First-principles data

Be2C in Fm-3m, +0.8% biaxial strain in the (001) plane; PBE; volume 6.9 Å³ per atom; vs lab value: unstrained Be2C (Fm-3m): volume = 6.77 Å³/atom (diffraction)